DFT results

formula  space group  method  remark  result  measured
Pb16HfTi7O32  Cm  r2SCANh  -  calculated band gap with spin-orbit coupling 3.35 eV; density 7.14 g/cm³  -
monoclinic ZnC6O8N2·2H2O  C2/c  HSE  -  calculated least direct gap 3.08 eV  -
monoclinic Cu2Nd4O7  C2/m  an optimally tuned hybrid (PBE-based)  4f levels left out  calculated excess of the least direct gap over the band gap, by the optimally tuned hybrid 0.29 eV; tuned share of exact exchange at short range 29.6 %; spread of the Wannier function that it's tuned on 0.53 Å²  -
rhombohedral Nb3TiO6  R-3  HSE  -  calculated least direct gap 1.54 eV; calculated band gap with spin-orbit coupling 1.36 eV  -
CuGa5S8  F-43m  HSE  -  calculated least direct gap 1.48 eV  -
LaPd2GaSi  P4/nmm  r²SCAN  -  volume 18.9 Å³ per atom  -
cubic TaBaO3(221) surface  Pm-3m  r²SCAN  -  surface energy 1.32 J/m²  -
V2AlC MAX phase  P63/mmc  r²SCAN  -  bulk modulus 186 GPa  bulk modulus = 152 GPa (polycrystal, ultrasonic speeds of sound)
orthorhombic Hf2ScSb  Cmcm  r2SCAN+rVV10  -  magnetic moment 0.00 μB per atom  -
NiRhGa  P-3m1  r²SCAN  -  volume 12.7 Å³ per atom  -
monoclinic SbBF8  P21/c  r2SCAN+rVV10  -  density 3.78 g/cm³; energy above competing phases 25 meV/atom; cohesive energy 4.26 eV/atom  -
triclinic Hf15CaO31  P1  r²SCAN  -  formation energy -3.71 eV per atom  -
YRh4Ge6  I-42m  LDA  -  bulk modulus 159 GPa  -
famatinite-type Cu3SbSe4(102) surface  -  r²SCAN  -  adsorption energy of O by r2SCAN 2.02 eV; adsorption energy of OH by r2SCAN 0.50 eV; adsorption energy of O less that of OH by r2SCAN 1.53 eV  -
cubic Zn3CdSe4  P-43m  HSE  -  magnetic moment 0.00 μB per atom  -
orthorhombic TaZn2N3  Cmc21  HSE06 (on a learned potential's structures, which DFT didn't relax again where its forces were small, with any size correction from that potential's own relaxations, and in HSE06's lattice)  -  migration barrier for interstitial Cu along the easiest path, by HSE06 0.18 eV  -
tetragonal Ga4GeSb2Te  I-42m  r2SCAN+rVV10  -  density 5.49 g/cm³; energy above competing phases 5 meV/atom; cohesive energy 3.25 eV/atom  -
tetragonal RhTa  P4/mmm  r2SCAN, from the Fermi surface  -  mean plasma frequency 7.48 eV  -
Ag2AlBS4  I-4  r2SCAN+rVV10  -  bulk modulus 86 GPa  -
tetragonal VSnO4  I41md  HSE  -  calculated band gap 2.76 eV  -
full-Heusler GaTiCo2  -  r2SCAN, from the Fermi surface  -  mean plasma frequency 3.80 eV  -
cubic GaAuLi2(210) surface  F-43m  r²SCAN  -  surface energy 0.97 J/m²  -
orthorhombic IrYNaO4(101) surface  Pnma  r²SCAN  -  surface energy 1.40 J/m²  -
monoclinic SnMn15Ca8Sb16  Cm  r2SCAN+rVV10  -  largest atomic moment 4.29 μB; magnetisation 0.06 T; lead of parallel spins over the best other order -223 meV per magnetic atom  -
triclinic Ti9ScN9(-121) surface  P-1  r²SCAN  -  work function 2.69 eV  -
hexagonal Ir3CeB2  P6/mmm  r²SCAN  -  formation energy -0.75 eV per atom  -
tetragonal SnBeAg2S4(110) surface  I-42m  r²SCAN  may be polar  surface energy 0.49 J/m²  -
CsCl-type cobalt monosilicide  -  r²SCAN  -  volume 10.6 Å³ per atom  -
orthorhombic Pt3Sc2Si5(011) surface  Ibam  r²SCAN  -  work function 4.46 eV  -
trigonal AlTlS  P31m  r2SCAN+rVV10  -  density 6.22 g/cm³; energy above competing phases 255 meV/atom; cohesive energy 3.50 eV/atom; states at Fermi level 0.27 per eV per atom  -
HfTiN2  R-3m  HSE  -  calculated band gap 0.00 eV  -
B1 magnesium monoxide  -  HSE  -  calculated band gap 6.56 eV  band gap = 7.83 eV (rock salt)